Simulation summary

antiperovskite Cr₃GaN ((001)-plane biaxial strain: -3.6%) was studied in GGA-PBEsol, where its volume equals 10.2 Å³ per atom. SiPBr in Ima2 was studied in PET-MAD-S 1.6+D3(BJ) (machine-learned potential) (remark: doubtful: it relaxed to a cell whose proportions differ from the given one's by over 8%), where its volume equals 27.6 Å³ per atom. Measurements on Ga0.75Al0.25As (alloy, F-43m) find a band gap of 1.81 eV (film, 300 K, direct, reflectivity). Within GW (G0W0 from PBE), luzonite Ga₀.₇₅Al₀.₂₅As in P4̄3m ((001)-plane biaxial strain: +2.4%) is found to have a calculated smallest direct gap of 1.166 eV. Ga₃AsSb₂ in I4̄m2 was studied in GGA-PBEsol, where its energy of formation equals -0.16 eV per atom. SrSc₂SnO₆ in R32 (at 4 GPa) was studied in PET-MAD-S 1.6 (machine-learned potential), where its volume equals 12.5 Å³ per atom. In₂GaSb₃ in P3m1 was studied in PET-MAD-S 1.6 (machine-learned potential), where its volume equals 33.0 Å³ per atom. Ti3VO8 in P-4m2 (at 5 GPa) was studied in GGA-PBEsol, where its density of states within about 0.4 eV of the Fermi level equals 0.239 states/eV per atom, its spin polarisation near the Fermi level equals 80.38 % and its largest spin moment on one atom equals 0.900 μB. high-temperature clinoenstatite (MgSiO₃) in C2/c (uniaxially strained by +1% along [100], zero transverse strain) was studied in PET-OMAD-S (machine-learned potential), where its energy relative to the unstrained cell equals 0.639 meV/atom and its uniaxial stress, positive in tension equals 1.851 GPa. In the lab, unstrained HgS (hexagonal, P3121) shows a band gap of 2.0 eV (300 K). wurtzite HgS in P63mc (on the lattice of CdS) was studied in PBE0, where its calculated smallest direct gap equals 1.141 eV. B₅P₂As₂Sb in I4̄m2 was studied in GGA-PBE, where its hole mass (harmonic mean over directions) equals 0.263 m_e. Within r²SCAN, Lu2YSc3O9 in P3m1 is found to have a hole mass (harmonic mean over directions) of 0.996 m_e. BaPbS₂ in R3̄m was studied in LDA, where its calculated smallest direct gap equals 1.619 eV. Experiment gives SiO2 (P42/mnm) a formation enthalpy of -874.4 kJ/mol (stishovite, 298 K). stishovite (SiO₂) in P4₂/mnm was studied in MS2 (remark: doubtful: it includes the strain energy of another functional's geometry), where its energy of formation equals -2.82 eV per atom. MnAuNiIn in P42/mmc was studied in LDA (remark: doubtful: it includes the strain energy of another functional's geometry), where its energy relative to the F-43m order equals 31.31 meV/atom. Within rev-vdW-DF2, LiPO₂ in P4mm is found to have a lowest optical phonon at the zone centre (negative if imaginary) of -319.9 cm⁻¹. Within GGA-PBE, Be3PBi in Pmm2 is found to have a calculated band gap of 0.00 eV. Experimentally, Mg0.5Zn0.5O (alloy) has a band gap of 4.5 eV (film). ordered Mg₀.₅Zn₀.₅O in Cm was studied in HSE06@PBE, where its calculated band gap equals 3.58 eV. ScNbSi₂ in Pmc2₁ (-1.5% (001) biaxial strain, out-of-plane dimension fixed) was studied in LDA, where its calculated band gap equals 0.00 eV. A freestanding sheet of VSe₂ was studied in PET-OMat-S (machine-learned potential) (remark: without LO-TO splitting), where its top optical phonon equals 342 cm⁻¹. Within GGA-PBE, RuNi₃Si₈ in R3̄m is found to have a volume of 13.8 Å³ per atom. Within PBE+D3(BJ), ordered Sn₀.₅Si₀.₅Se₂ in P2 is found to have a volume of 27.6 Å³ per atom. Experimentally, unstrained BN (cubic, F-43m) has a band gap of 6.0 eV. Within GW (G0W0 from LDA), c-BN ((001)-plane biaxial strain: +2%) is found to have a calculated band gap of 5.75 eV. Cu₃PSb in P6̄m2 was studied in revPBE+D3(BJ), where its volume equals 17.9 Å³ per atom. Within HSE06@PBE, GaAlAsSb in P3m1 is found to have a calculated band gap of 0.74 eV. In experiments on AlN (F-43m), the smallest direct gap is 5.93 eV (film, spectroscopic ellipsometry). Within HSE06@PBE, AlN in F4̄3m (+2.25% (111) biaxial strain, out-of-plane dimension fixed) is found to have a calculated smallest direct gap of 4.946 eV. Rb₂SnPbI₆ in P4/mmm was studied in PET-MAD-S 1.6 (machine-learned potential) (remark: without LO-TO splitting), where its top optical phonon equals 126 cm⁻¹. HgSnS₂ in P6̄m2 (same cell size and shape as CdSnS₂) was studied in B3LYP, where its calculated band gap equals 1.08 eV. Within PET-MAD-S 1.6 (machine-learned potential), AgWO₃ in Pm3̄m (remark: without LO-TO splitting) is found to have a top optical phonon of 622 cm⁻¹. Within PBE+D3(BJ), CaMg in Pm-3m is found to have a density of states within about 0.4 eV of the Fermi level of 0.783 states/eV per atom and an energy relative to the R-3m order of -163.8 meV/atom. TaNbP2 in P-6m2 (+0.75% biaxial strain in the (0001) plane) was studied in GGA-PBEsol, where its calculated band gap equals 0.00 eV. kalsilite (KAlSiO₄) in P6₃ (+2% (0001) biaxial strain, out-of-plane dimension fixed) was studied in GGA-PBEsol, where its mean distance to the nearest neighbour equals 1.844 Å, its shortest distance from O to its first shell of neighbours equals 1.629 Å and its longest distance from O to its first shell of neighbours equals 1.758 Å. Within GGA-PBE, Sr₂NbPbO₆ in P4/mmm is found to have a volume of 15.4 Å³ per atom.